Calculated properties

Calculations on Li2TaNbSe6 [R3] with SevenNet-0 (machine-learned potential) yield an elastic constant C44 of 6.33 GPa, a Poisson's ratio (Hill average) of 0.245, a longitudinal speed of sound in a polycrystal of 2.066 km/s, a transverse speed of sound in a polycrystal of 1.200 km/s and an elastic Debye temperature of 139.4 K.
Calculations on KBiTe2 [R-3m] (in the TlBiTe2 lattice) with SevenNet-0 (machine-learned potential) yield an elastic constant C44 of 16.16 GPa, a Poisson's ratio (Hill average) of 0.323, a longitudinal speed of sound in a polycrystal of 2.772 km/s, a transverse speed of sound in a polycrystal of 1.419 km/s and an elastic Debye temperature of 142.8 K.
With SevenNet-l3i5 (machine-learned potential), we obtain for GeZnSi2O6 [R3] (remark: doubtful: it relaxed to a cell whose proportions differ from the given one's by over 8%) an elastic constant C44 of 1.10 GPa and a Poisson's ratio (Hill average) of 0.267.
With PBEsol, we obtain for Co [Fm-3m] an elastic constant C44 of 169.2 GPa, a largest spin moment on one atom of 1.669 μB, a transverse speed of sound in a polycrystal of 3.592 km/s and an elastic Debye temperature of 544.9 K. In the lab, Co (Fm-3m) shows a C44 of 92 GPa (298 K) and a Debye temperature of 410 K (cubic). In the lab, Co (P63/mmc) shows a transverse speed of sound of 3.04 km/s. In the lab, Co (cubic close-packed (fcc), nanocrystalline, Fm-3m) shows an ordered moment of 1.8 μB (film, 21.6 nm, for Co, 300 K, SQUID magnetometry).
With SevenNet-0 (machine-learned potential), we obtain for CoPtAl2 [P4/mmm] an elastic constant C44 of 61.25 GPa, a Poisson's ratio (Hill average) of 0.401, a longitudinal speed of sound in a polycrystal of 4.710 km/s, a transverse speed of sound in a polycrystal of 1.912 km/s and an elastic Debye temperature of 273.3 K.
With SevenNet-l3i5 (machine-learned potential), we obtain for HgZnSeTe [R3m] an elastic constant C44 of 12.72 GPa, a Poisson's ratio (Hill average) of 0.344, a longitudinal speed of sound in a polycrystal of 2.940 km/s, a transverse speed of sound in a polycrystal of 1.434 km/s and an elastic Debye temperature of 153.9 K.
Calculations on rock-salt TaC [Fm-3m] with optB86b-vdW yield an elastic constant C44 of 178.3 GPa, a Poisson's ratio (Hill average) of 0.228, a longitudinal speed of sound in a polycrystal of 6.630 km/s, a transverse speed of sound in a polycrystal of 3.937 km/s and an elastic Debye temperature of 581.2 K. In the lab, it shows a C44 of 190 GPa (B1, single crystal, neutron data), a Poisson's ratio of 0.24 (experiment of Brown et al. 1966) and a Debye temperature of 616 K (calorimetric, per gram-atom of alloy, low-temperature heat capacity).
With PET-OMAD-S (machine-learned potential), we obtain for chalcopyrite AgAlTe2 an elastic constant C44 of 22.32 GPa, a Poisson's ratio (Hill average) of 0.345, a longitudinal speed of sound in a polycrystal of 3.583 km/s, a transverse speed of sound in a polycrystal of 1.741 km/s and an elastic Debye temperature of 187.4 K.
Calculations on CdHg6Se3Te4 [R3m] with Stillinger-Weber (force field) yield an elastic constant C44 of 15.03 GPa, a Poisson's ratio (Hill average) of 0.338, a longitudinal speed of sound in a polycrystal of 2.950 km/s, a transverse speed of sound in a polycrystal of 1.459 km/s and an elastic Debye temperature of 154.8 K.
Calculations on HfZr3Si4Se4 [I4mm] with MACE-MPA-0 (machine-learned potential) (remark: doubtful: it relaxed to a cell whose proportions differ from the given one's by over 8%) yield an elastic constant C44 of 86.33 GPa, a Poisson's ratio (Hill average) of 0.182, a longitudinal speed of sound in a polycrystal of 5.527 km/s, a transverse speed of sound in a polycrystal of 3.447 km/s and an elastic Debye temperature of 427.9 K.
With PET-OMat-S (machine-learned potential), we obtain for LuW6Sn6 [P6/mmm] an elastic constant C44 of 49.06 GPa.
With SevenNet-0 (machine-learned potential), we obtain for ZrSiC2 [P-4m2] (remark: doubtful: it relaxed to a cell whose proportions differ from the given one's by over 8%) an elastic constant C44 of 54.69 GPa.
Calculations on alpha-quartz GeO2 with rigid-ion Morse (force field) yield an elastic constant C44 of 19.76 GPa, a Poisson's ratio (Hill average) of -0.129, a longitudinal speed of sound in a polycrystal of 3.321 km/s, a transverse speed of sound in a polycrystal of 2.479 km/s and an elastic Debye temperature of 310.9 K. Experimentally, it has a C44 of 37 GPa (single crystal, Brillouin scattering), a longitudinal speed of sound of 4.1 km/s (α-quartz, polycrystal) and a transverse speed of sound of 2.55 km/s (α-quartz, polycrystal). Experimentally, GeO2 (amorphous) has a Poisson's ratio of 0.214 (glass). Experimentally, GeO2 (tetragonal, P42/mnm) has a Debye temperature of 870 K.
Calculations on InBPSb [R3m] with PET-OMat-S+D3(BJ) (machine-learned potential) yield an elastic constant C44 of 33.68 GPa, a Poisson's ratio (Hill average) of 0.253, a Vickers hardness (empirical estimate) of 6.399 GPa, a longitudinal speed of sound in a polycrystal of 4.894 km/s, a transverse speed of sound in a polycrystal of 2.813 km/s and an elastic Debye temperature of 334.1 K.
With r2SCAN, we obtain for Al [Fm-3m] an elastic constant C44 of 49.36 GPa. In the lab, it shows a C44 of 28.5 GPa (fcc).
With PET-OMat-S (machine-learned potential), we obtain for Ga5P4As [R3m] an elastic constant C44 of 42.43 GPa, a Poisson's ratio (Hill average) of 0.231, a Vickers hardness (empirical estimate) of 7.149 GPa, a longitudinal speed of sound in a polycrystal of 5.647 km/s, a transverse speed of sound in a polycrystal of 3.341 km/s and an elastic Debye temperature of 396.7 K.
With MACE-MPA-0 (machine-learned potential), we obtain for Co2NiCu [P-6m2] an elastic constant C44 of 62.53 GPa, a Poisson's ratio (Hill average) of 0.315, a longitudinal speed of sound in a polycrystal of 5.733 km/s, a transverse speed of sound in a polycrystal of 2.981 km/s and an elastic Debye temperature of 444.4 K.
Calculations on Hg5Zn3SSe7 [R3m] with PET-OMat-S (machine-learned potential) yield an elastic constant C44 of 16.73 GPa.
With PBE, we obtain for Rh3Ge [Pm-3m] (in the Pd3Ge lattice) an elastic constant C44 of 71.57 GPa, a Poisson's ratio (Hill average) of 0.379, a longitudinal speed of sound in a polycrystal of 4.454 km/s, a transverse speed of sound in a polycrystal of 1.965 km/s and an elastic Debye temperature of 266.6 K.
Calculations on Sn2GeSi [R3m] with SevenNet-l3i5 (machine-learned potential) yield an elastic constant C44 of 18.87 GPa, a Poisson's ratio (Hill average) of 0.352, a Vickers hardness (empirical estimate) of 2.765 GPa, a longitudinal speed of sound in a polycrystal of 4.014 km/s, a transverse speed of sound in a polycrystal of 1.916 km/s and an elastic Debye temperature of 210.9 K.
Calculations on InBAsP [R3m] with PET-MAD-S 1.6 (machine-learned potential) yield an elastic constant C44 of 42.31 GPa, a Poisson's ratio (Hill average) of 0.285, a Vickers hardness (empirical estimate) of 5.679 GPa, a longitudinal speed of sound in a polycrystal of 4.997 km/s, a transverse speed of sound in a polycrystal of 2.741 km/s and an elastic Debye temperature of 339.8 K.
With PET-MAD-S 1.6 (machine-learned potential), we obtain for AlB4As5 [R3m] an elastic constant C44 of 78.63 GPa.
Calculations on face-centered cubic Pt with r2SCAN yield an elastic constant C44 of 60.64 GPa, a Poisson's ratio (Hill average) of 0.408, a longitudinal speed of sound in a polycrystal of 4.028 km/s, a transverse speed of sound in a polycrystal of 1.590 km/s and an elastic Debye temperature of 216.2 K. In experiments on it, the C44 is 76 GPa (fcc), the Poisson's ratio is 0.39 (fcc, 293 K), the longitudinal speed of sound is 4080 m/s, or 4.08 km/s (fcc, 293 K), the transverse speed of sound is 1730 m/s (293 K) and the Debye temperature is 240 K (compiled low-temperature limit).
Calculations on Sn2SSe [P4/mmm] (in the Cd2SSe lattice) with PBEsol yield an elastic constant C44 of 2.01 GPa.